Simulation summary

With DFT (PBE), we obtain for rhombohedral Nb2Co3Ag (R-3m) (-1.5% uniaxial deformation along [1-100], cell otherwise fixed) a D(E) averaged from about 0.2 eV below to about 0.2 eV above E_F of 1.581 states/eV per atom, a spin polarization near the Fermi level of -19.56 %, a largest single-site spin moment (m_max) of 1.313 Bohr magnetons, an elastic strain energy of 3.446 meV/atom and a tension-positive uniaxial stress of -4.607 GPa.

With BLYP, we obtain for cubic caesium cadmium chloride (Pm-3m) ((001)-plane biaxial strain: -3%) a calculated electronic band gap of 1.5 eV. Experiment gives unstrained CsCdCl3 (P63/mmc) an optical gap of 4.75 eV (optical absorption).